Formula; Symmetry; System; Theory; Remark; Result; experimental value
rubidium beryllium cobalt fluoride (RbBe3CoF9); P-6c2; -; PBE+U; -; "unit-cell parameter a 6.795 Å; lattice parameter c 9.773 Å"; -
ordered CuAl0.5Ga0.5S2; I-4; -; PBE+D3(BJ); -; CBM effective mass 0.18 m_e; -
Hg2AsI; R-3m; -; WC; doubtful: it includes the strain energy of another functional's geometry; formation energy -0.06 eV per atom; -
Ir-Cu compound IrCu; P-6m2; (0001) in-plane biaxial strain of +1.5%; DFT-PBE; -; minimum optical phonon frequency ω_min at the Γ point (imaginary modes negative) 108.3 cm⁻¹; -
Ag5Zn8; I-43m; -3% uniaxial strain along [111]; DFT-PBEsol; doubtful; "electronic DOS in a window of about ±0.4 eV centered on the Fermi energy 0.189 states/eV per atom; strain energy Es 4.384 meV atom⁻¹"; -
Co-Al compound CoAl; P2_13; (111) in-plane biaxial strain of +2.4%; DFT-PBEsol; -; "electronic DOS in a window of about ±0.2 eV centered on the Fermi energy 0.846 states/eV per atom; strain energy Es 12.28 meV atom⁻¹; average in-plane stress (σxx + σyy)/2 (tensile > 0) 6.714 GPa"; -
scandium tantalum oxide (ScTaO4); P-4m2; -; DFT-PBE; -; atomic volume 10.7 Å³/atom; -
tantalum arsenide (TaAs); I4_1md; -; PET-MAD-S 1.6 (machine-learned potential); -; formation energy -0.63 eV per atom; -
Al; Fm-3m; (001) in-plane biaxial strain of -1%; MEAM (force field); -; atomic volume 16.4 Å³/atom; unstrained Al (Fm-3m): volume 16.41 Å³/atom (diffraction)
cadmium manganese telluride (Cd3MnTe4); Pmm2; (001) in-plane biaxial strain of +4.5%; DFT-PBEsol; -; CBM effective mass 0.11 m_e; -
KBBF (KBe2BO3F2); -; (0001) in-plane biaxial strain of -2.25%; DFT-PBE; doubtful; harmonic mean of the directional hole effective masses 1.997 m_e; -
ordered Hf0.5Ti0.5Se2; R-3m; pressure: 6 GPa; DFT-r2SCAN; -; atomic volume 19.5 Å³/atom; -